Simulation summary

Task: estimate the SevenNet-0 (machine-learned potential) result for C₃GeSi₄ [P4̄3m] ((110) biaxial strain, ε = -3%).
Answer: volume 12 Å³/atom

Q: What does PBEsol give for Cs2HgTiF6 [Fm-3m] (at 3 GPa)?
A: The volume is 20 Å³/atom.

Q: What does r2SCAN give for NbAs [I41md]?
A: The lowest optical phonon at the zone centre (negative if imaginary) is 148.1 cm⁻¹.

Task: estimate the LDA result for GeSi [P3̄m1].
Answer: shear modulus (Hill average) 55.44 GPa, Young's modulus (Hill average) 135.8 GPa, elastic constant C11 165.2 GPa, elastic constant C12 47.74 GPa, elastic constant C13 30.82 GPa and elastic constant C33 190.2 GPa

Task: estimate the SCAN result for intermetallic AuAgSn₂In₂ [P6̄m2] (remark: doubtful: it includes the strain energy of another functional's geometry).
Answer: energy of formation 0.1 eV/atom

Task: estimate the LDA result for Mg₄CdZnO₆ (magnesium cadmium zinc oxide) [P2/m].
Answer: energy of formation -2.3 eV/atom

Task: estimate the PBEsol result for KLiGe₂ (potassium lithium germanide) [Imm2].
Answer: mean electron mass 0.57 m_e

Q: What does PBE give for In2GaAlO6 [P-6m2] (+3% uniaxial strain along [0001], other dimensions held)?
A: The energy relative to the unstrained cell is 8.066 meV/atom and the uniaxial stress, positive in tension is 7.755 GPa.

Task: estimate the PBE result for kesterite Cu₂Se₄SnZn (-1.5% uniaxial deformation along [001]).
Answer: mean transverse strain 0.584 %

Q: What does PBE+D3(BJ) give for CuSnO₂ (copper tin oxide) [Imma] (remark: not the ground state)?
A: The energy of formation is -0.8 eV/atom.

Task: estimate the PBEsol result for TiTaSi₂ (titanium tantalum silicide) [P6̄m2] (+1.2% uniaxial deformation along [001]).
Answer: lowest optical phonon at the zone centre (negative if imaginary) 134.8 cm⁻¹

Task: estimate the AM05 result for β-N₄Si₃ (initialized in the P63/m phase) (remark: doubtful: it includes the strain energy of another functional's geometry).
Answer: energy of formation -1.1 eV/atom
As measured, it has a formation enthalpy of -828 kJ/mol (powder, 298.15 K, fluorine combustion calorimetry).

Q: What does PBEsol give for InGa₂N₃ (indium gallium nitride) [P3m1] ((0001) biaxial strain, ε = +1%)?
A: The calculated smallest direct gap is 0.341 eV.

Task: estimate the PBE result for Co3Fe2Ni5 [P4/mmm].
Answer: calculated band gap 0.0 eV

Q: What does r2SCAN give for InGaAlP₃ (indium gallium aluminum phosphide) [Cm] ((100) biaxial strain, ε = -0.8%)?
A: The calculated smallest direct gap is 1.921 eV.

Task: estimate the PET-OMat-S (machine-learned potential) result for CoPtTe₂ (cobalt platinum telluride) [P3̄m1] (remark: without LO-TO splitting).
Answer: top optical phonon 187 cm-1

Task: estimate the PET-OMat-S+D3(BJ) (machine-learned potential) result for 1T-HfS₂ ((0001) biaxial strain, ε = -1%).
Answer: volume 21 Å³/atom

Task: estimate the PBE result for Cs₂LaTe₆YZn₂ [C2/m] (+2% uniaxial deformation along [001]).
Answer: longest distance from Zn to its first shell of neighbours 2.786 Å and mean transverse strain -0.343 %

Q: What does PBE0@PBE give for CdZnSn₂O₆ (cadmium zinc tin oxide) [R3]?
A: The calculated band gap is 3.8 eV.

Q: What does GW (G0W0@PBEsol) give for C₆Si₅Sn [P3m1]?
A: The calculated smallest direct gap is 3.215 eV.

Q: What does PBEsol give for intermetallic RhCo₆Ni [Pm]?
A: The density of states within about 0.2 eV of the Fermi level is 1.186 states/eV per atom, the spin polarisation near the Fermi level is -57.72 % and the largest spin moment on one atom is 1.710 μB.

Task: estimate the PBE result for V₃Al₂C (vanadium aluminum carbide) [P4₁32].
Answer: energy of formation -0.4 eV/atom

Task: estimate the PBE+D3(BJ) result for ZrCl4 [P2/c].
Answer: calculated band gap 3.6 eV

Q: What does PBE+D3(BJ) give for Si2N2O [Cmc21] (+0.5% biaxial strain in the (001) plane)?
A: The calculated smallest direct gap is 4.856 eV.

Task: estimate the revPBE result for Co2Ni2VSi3 [Pm].
Answer: density of states within about 0.2 eV of the Fermi level 0.498 states/eV per atom

Task: estimate the PBEsol result for As₃SbTa₅ [Cm] ((001) biaxial strain, ε = -1%).
Answer: longest distance from As to its first shell of neighbours 2.928 Å and strain normal to the (001) plane 0.690 %

Q: What does PBE give for Cu₂O₆P₂Sr [I4/mcm] (lattice parameters set to SrCu₂B₂O₆ values)?
A: The mean distance to the nearest neighbour is 1.694 Å and the mean distance from the P site to its 3 nearest neighbours is 1.539 Å.

Q: What does PBEsol give for LiNbO3-type MgO₃Si (+1.5% uniaxial deformation along [0001])?
A: The volume is 9 Å³/atom.
Measurements on unstrained MgO3Si (Pbca) find a volume of 10.39 Å³/atom (diffraction).

Q: What does PBE give for Y₂InGaS₆ (yttrium indium gallium sulfide) [P6̄m2]?
A: The calculated band gap is 0.2 eV.

Q: What does r2SCAN give for Hf3ZrMoWN6 [R3]?
A: The lattice constant a is 5.216 Å, the lattice constant c is 17.34 Å, the density is 12.08 g/cm³, the mean distance to the nearest neighbour is 2.230 Å, the shortest distance from W to its first shell of neighbours is 2.199 Å and the longest distance from W to its first shell of neighbours is 2.243 Å.

Task: estimate the PBEsol result for TiMoSi4 [F222] (+1% uniaxial strain along [100]).
Answer: density of states within about 0.2 eV of the Fermi level 0.374 states/eV per atom, energy relative to the unstrained cell 1.462 meV/atom and uniaxial stress, positive in tension 3.687 GPa

Q: What does r2SCAN give for Ag₂CO₃ [C2/m] (P = 7.5 GPa)?
A: The calculated band gap is 0.6 eV.
Experimentally, Ag2CO3 (monoclinic, P21/m) at ambient pressure has a band gap of 2.5 eV.